DFT results

Fe3Mn3HfSiGe5 (P2) (-0.8% equibiaxial strain in (100)) was studied in DFT-PBEsol, where its net magnetic moment μ equals 0.71 Bohr magnetons per atom. Within rSCAN, 3R-silver chromite is found to have a net magnetic moment μ of 0.75 Bohr magnetons per atom. Eu2V2O5 (Ima2) was studied in PBE+U, where its net magnetic moment μ equals 1.11 Bohr magnetons per atom. Within DFT-r2SCAN, K2LiCo3F12 (C2/m) is found to have a net magnetic moment μ of 0.22 Bohr magnetons per atom. Within DFT-PBE, Co8WTaTi2 (R3m) (-1% equibiaxial strain in (0001)) is found to have a net magnetic moment μ of 0.16 Bohr magnetons per atom. Within DFT-PBEsol, CrLiC2O6 (R32) is found to have a net magnetic moment μ of 0.30 Bohr magnetons per atom. FePtCo (P3m1) was studied in WC, where its net magnetic moment μ equals 1.53 Bohr magnetons per atom. Within DFT-PBEsol, GeCo (Pm-3m) (AFM stacking of FM (111) layers) is found to have a net magnetic moment μ of 0.00 Bohr magnetons per atom. Mn5FeGe2 (Amm2) (+4.5% shear strain between [100] and [010]) was studied in DFT-PBEsol, where its net magnetic moment μ equals 1.15 Bohr magnetons per atom. Within AM05, RuIr (Pm-3m) is found to have a net magnetic moment μ of 0.00 Bohr magnetons per atom. Mn3NiO7 (R-3) was studied in PBE+U, where its net magnetic moment μ equals 0.64 Bohr magnetons per atom. Within DFT-PBEsol, chromium(III) fluoride (R-3c) is found to have a net magnetic moment μ of 0.00 Bohr magnetons per atom. Within DFT (LDA), MgCo2 (P63/mmc) (spins ferromagnetic) (remark: doubtful) is found to have a net magnetic moment μ of 0.74 Bohr magnetons per atom. Within PW91, RuZrSr2O6 (I4/m) is found to have a net magnetic moment μ of 0.20 Bohr magnetons per atom. Pt8Co5Fe3 (Amm2) was studied in DFT-PBEsol, where its net magnetic moment μ equals 1.30 Bohr magnetons per atom. Within DFT (LDA), FeCoPd (I4mm) is found to have a net magnetic moment μ of 1.56 Bohr magnetons per atom. Within DFT-r2SCAN, SnFeBa2O6 (Pmmm) is found to have a net magnetic moment μ of 0.40 Bohr magnetons per atom. SnVSe4 (P-3m1) (-3.6% equibiaxial strain in (0001)) was studied in DFT (LDA), where its net magnetic moment μ equals 0.13 Bohr magnetons per atom. Within PBE+rVV10L, NiPtFe (Imm2) is found to have a net magnetic moment μ of 1.25 Bohr magnetons per atom. stannite-type CFTSe (+1% equibiaxial strain in (001)) was studied in DFT-r2SCAN, where its net magnetic moment μ equals 0.00 Bohr magnetons per atom. NbMn2Al (Fm-3m) (on the lattice of NbRu2Al) was studied in LDA (VWN), where its net magnetic moment μ equals 0.50 Bohr magnetons per atom. Within DFT-PBEsol, Cr3KO8 (C2/m) (+2% axial strain in the [001] direction) is found to have a net magnetic moment μ of 0.25 Bohr magnetons per atom. Mo3MnP4 (P-6m2) was studied in DFT-PBEsol, where its net magnetic moment μ equals 0.07 Bohr magnetons per atom. Fe4Nb5Si4 (I4/m) was studied in DFT-PBE, where its net magnetic moment μ equals 0.00 Bohr magnetons per atom. Co2Li3Na11O9 (P3) was studied in DFT-r2SCAN, where its net magnetic moment μ equals 0.24 Bohr magnetons per atom. V3TaO8 (Cmmm) was studied in HSE03, where its net magnetic moment μ equals 0.33 Bohr magnetons per atom. Within PW91, Pt3FePd4 (I4/mmm) (lattice fixed to that of Ni4FePt3) is found to have a net magnetic moment μ of 0.54 Bohr magnetons per atom. Within DFT (LDA), V3S4Se2 (P-3m1) (+0.5% axial strain in the [11-20] direction) (remark: doubtful) is found to have a net magnetic moment μ of 0.00 Bohr magnetons per atom. Within DFT-r2SCAN, Co3Te4 (Fd-3m) is found to have a net magnetic moment μ of 0.15 Bohr magnetons per atom. Within DFT-PBEsol, Ni2Fe (Cmmm) is found to have a net magnetic moment μ of 1.35 Bohr magnetons per atom. In experiments on Ni2Fe (alloy, Fm-3m), the saturation moment per atom is 1.444 μB (2 K, SQUID). Within DFT-PBE, Cr2YRbO6 (P4/mmm) is found to have a net magnetic moment μ of 0.40 Bohr magnetons per atom. SnVS4 (Cmmm) (under 1.5 GPa) was studied in MS2, where its net magnetic moment μ equals 0.18 Bohr magnetons per atom.